Calculated properties

1. Y6MgAl3 (P21/m): r2SCAN meta-GGA bulk elastic modulus 51 GPa
2. Zr5Al11 (P4mm): r2SCAN meta-GGA bulk elastic modulus 109 GPa
3. Sr₃Si₄ (#71): r2SCAN meta-GGA bulk elastic modulus 53 GPa
4. MgCuAgGa (#216): r2SCAN meta-GGA bulk elastic modulus 93 GPa
5. Fr₃PdH₅ (#127): r2SCAN meta-GGA bulk elastic modulus 13 GPa
6. La₃Rh₂B₂P₃ (#139): r2SCAN meta-GGA bulk elastic modulus 109 GPa
7. YSc₂AlS₆ (#146): r2SCAN meta-GGA bulk elastic modulus 88 GPa
8. Cu₂ZnSiTe₂S₂ (#5): r2SCAN meta-GGA bulk elastic modulus 69 GPa
9. Te (#221): r2SCAN+rVV10 bulk elastic modulus 57 GPa [experiment: Te (P3221): bulk modulus = 19 GPa]
10. ScPd₅Se (#123): r2SCAN meta-GGA bulk elastic modulus 142 GPa
11. Mg₆CuGa₂ (#189): r2SCAN meta-GGA bulk elastic modulus 54 GPa
12. Mg₃(AsO₄)₂ (#82): r2SCAN meta-GGA bulk elastic modulus 119 GPa